DFT results

Within r2SCAN, Cu4ZnHgSn2Se6Te2 (Cm) (-3% uniaxial strain along [010]) is found to have a computed band gap of 0.00 eV.

Ni7Cu2 (P-62m) was studied in r2SCAN, where its magnetic moment per atom equals 0.53 μB/atom.

Within r2SCAN, Ni3In2Se2 (R-3m) is found to have a lattice parameter along the a axis of 5.422 angstrom, a lattice constant c of 14.16 angstrom, a volumetric mass density of 7.787 g cm⁻³ and an average nearest-neighbor distance ⟨dNN⟩ of 2.412 angstrom. In the lab, it shows a = 5.43, c = 14.24 Å (295 K, powder XRD).

Within optB86b-vdW, CrRu2ZnGa (Pmmn) is found to have an electronic density of states near the Fermi level (within about 0.4 eV) of 0.560 states/eV per atom, a spin polarization near EF of 44.82 % and a maximum atom-resolved spin moment of 1.284 μ_B.

CSi7 (P-4m2) was studied in SevenNet-0 (machine-learned potential), where its atomic volume equals 17.2 Å3/atom.

TaNb2CN2 (P3m1) (on the lattice of TaW2CN2) was studied in r2SCAN, where its electronic density of states near the Fermi level (within about 0.2 eV) equals 0.369 states/eV per atom.

Within r2SCAN, KCO2H (Cmcm) ((100)-plane biaxial strain: -1%) is found to have an electron band mass of 2.16 m_e.

Within PET-OMat-S (machine-learned potential), NiPt5Cu4 (P4/mmm) is found to have a VRH shear modulus G of 64.63 GPa, a Young's modulus (Voigt–Reuss–Hill average) of 174.1 GPa, a C11 of 305.2 GPa, a C12 of 124.8 GPa, a C13 of 160.1 GPa and a C33 of 218.8 GPa.

Within LDA, RbK2Cu3P2 (R-3m) (+1.5% uniaxial strain parallel to [11-20]) (remark: doubtful) is found to have a direction-averaged hole mass mh (harmonic mean) of 0.863 m_e.

InSbTe2 (P4/mmm) was studied in r2SCAN, where its lattice parameter along the a axis equals 4.441 angstrom, its lattice constant c equals 6.265 angstrom, its volumetric mass density equals 6.608 g cm⁻³ and its average nearest-neighbor distance ⟨dNN⟩ equals 3.132 angstrom.

Within HSE06+D3, RuBi4I2 (I4/m) is found to have an atomic volume of 34.2 Å3/atom.

C2H18CdN2O12S2 (P-1) ((001)-plane biaxial strain: +1.6%) was studied in PET-OMat-S+D3(BJ) (machine-learned potential), where its atomic volume equals 9.2 Å3/atom. In experiments on unstrained C2H18CdN2O12S2 (P-1), the volume is 9.09 Å³/atom (293 K, diffraction).

Within LDA, LiIn5S4Se4 (P-42m) (-2% uniaxial strain parallel to [110]) is found to have a computed band gap of 0.97 eV.

Within PBEsol, NpFe2Si2 (I4/mmm) ((001)-plane biaxial strain: +4.5%) is found to have a lowest zone-center optical phonon frequency (negative if imaginary) of 96.48 cm^-1.

PtPd2Au (P4/mmm) ((001)-plane biaxial strain: +1%) was studied in HSE12s+SOC, where its computed band gap equals 0.00 eV.

Within PBEsol, MnGe3S4 (Pmmm) (remark: not the ground state) is found to have a ΔEf of -0.30 eV per atom.